compound  space group  system  method  remark  result  experiment
3R-S₂W  No. 160  under biaxial strain of -0.75% in the (0001) plane  PBE+D3(BJ)  -  static permittivity 11.7  -
layered perovskite La₂Na₂O₁₀Ti₃  -  at p = 8 GPa  r2SCAN meta-GGA  doubtful  hole mass (harmonic mean over directions) 1.417 m_e  -
trigonal MoW₂  No. 164  under biaxial strain of -1.5% in the (0001) plane  PET-MAD-S 1.6 (machine-learned potential)  -  energy relative to the unstrained cell 8.812 meV/atom; mean in-plane stress, positive in tension -6.012 GPa  -
monoclinic GaIn₂N₄Y  No. 6  -  SevenNet-l3i5 (machine-learned potential)  -  volume 15.4 Å³/atom  -
tetragonal C₅PbSi₄  No. 119  -  r2SCAN meta-GGA  doubtful  hole mass (harmonic mean over directions) 0.555 m_e  -
rhombohedral Al₁₀CoMo  No. 148  -  EAM (force field)  doubtful: it relaxed to a cell whose proportions differ from the given one's by over 8%  lowest optical phonon at the zone centre (negative if imaginary) 64.36 cm⁻¹  -
monoclinic I₃In₄Sb₃  No. 10  under biaxial strain of -1.5% in the (001) plane  r2SCAN meta-GGA  doubtful: it includes the strain energy of another functional's geometry  energy relative to the unstrained cell 9.416 meV/atom  -
TiCoP  Pnma  -  DFT (PBE)  -  energy of formation -1.16 eV/atom  -
Ti12In2SnSi  P-6m2  -  DFT-LDA  doubtful: it includes the strain energy of another functional's geometry  energy of formation -0.29 eV/atom  -
hexagonal Co₂In₉K  No. 191  -  r2SCAN meta-GGA  -  volume 23.5 Å³/atom  volume 23.63 Å³/atom (293 K, diffraction)
hexagonal FeGeSc  No. 189  under biaxial strain of +0.5% in the (101̄0) plane  DFT (PBE)  doubtful  net moment 0.61 μB/atom  -
monoclinic Ga₅N₆Y  No. 8  -  revPBE  -  hole mass (harmonic mean over directions) 1.415 m_e  -
cubic Ca₂MnO₆Ti  No. 225  -  PBEsol+U  not the ground state; doubtful  mean electron mass 0.43 m_e  -
orthorhombic BaO₆SnTi₂  No. 25  -  DFT (PBEsol)  without LO-TO splitting  top optical phonon 774 cm-1  -
rhombohedral ordered Sc₀.₅In₀.₅N  No. 166  at p = 4 GPa  PET-MAD-S 1.6+D3(BJ) (machine-learned potential)  -  lowest optical phonon at the zone centre (negative if imaginary) 168.2 cm⁻¹  -
Hf₃SSe₅  -  two-dimensional (2D) nanosheet, under an in-plane biaxial strain of +2.4%  HSE06@PBE  -  calculated smallest direct gap 2.525 eV  -
MgCdPb2O4  Pm  -  MACE-MPA-0 (machine-learned potential)  -  lowest optical phonon at the zone centre (negative if imaginary) 44.70 cm⁻¹  -
Nb4AlTe8  F-43m  -3% biaxial strain in the (111) plane  DFT (PBEsol)  -  volume 25.3 Å³/atom  -
MgZnNBr  R3m  -  r2SCAN+D3(BJ)  -  volume 14.7 Å³/atom  -
orthorhombic OSn  No. 31  -  r2SCAN+rVV10  doubtful: it includes the strain energy of another functional's geometry  energy of formation -1.39 eV/atom  OSn (P4/nmm): formation enthalpy -68.4 kcal/mol (single crystal, 298 K)
trigonal ordered Cd₀.₅Zn₀.₅Te  No. 156  -  PBEsol+D3  -  volume 29.9 Å³/atom  -
monoclinic Ge₂Ni₃PtSi₂  No. 6  under biaxial strain of +3.6% in the (100) plane  AM05  -  volume 13.7 Å³/atom  -
tetragonal N₂VZr  No. 123  -  MACE-MPA-0 (machine-learned potential)  -  volume 10.8 Å³/atom  -
monoclinic GdO₄Ta  No. 13  under biaxial strain of +2% in the (001) plane  DFT (PBEsol)  -  longest distance from O to its first shell of neighbours 1.999 Å; strain normal to the (001) plane -1.383 %  -
hexagonal AsCoRh  No. 189  -  DFT (PBEsol)  -  calculated band gap 0.00 eV  -
monoclinic Ge₂Si₂TiZr  No. 5  under biaxial strain of +3% in the (001) plane, other dimensions fixed  LDA (VWN)  -  density of states within about 0.2 eV of the Fermi level 0.374 states/eV per atom  -
tetragonal MgPb  No. 123  under biaxial strain of +1.2% in the (001) plane  DFT-LDA  -  density of states within about 0.2 eV of the Fermi level 0.424 states/eV per atom; mean Fermi velocity 12.76 10⁵ m/s; mean in-plane stress, positive in tension 1.009 GPa  -
cubic B₆Co₂₁Lu₂  No. 225  -  DFT (PBE)  -  energy of formation -0.23 eV/atom  -
trigonal ordered In₀.₅Al₀.₅Sb  No. 156  +2% [112̄0] uniaxial strain  PBEsol+D3(BJ)  doubtful: the gap is so narrow that the bands may be inverted  mean electron mass 0.03 m_e  -
hexagonal AsB₃N₂  No. 187  lattice fixed to that of B₃N₂P  rev-vdW-DF2  -  density of states within about 0.4 eV of the Fermi level 0.178 states/eV per atom  -
rhombohedral Al₂GaInO₆  No. 146  -  r2SCAN+D3(BJ)  -  volume 9.7 Å³/atom  -
cubic double perovskite MoNiO₆Sr₂  -  under biaxial strain of +2% in the (001) plane, other dimensions fixed  PET-OMat-S (machine-learned potential)  -  energy relative to the unstrained cell 9.241 meV/atom; mean in-plane stress, positive in tension 5.541 GPa  -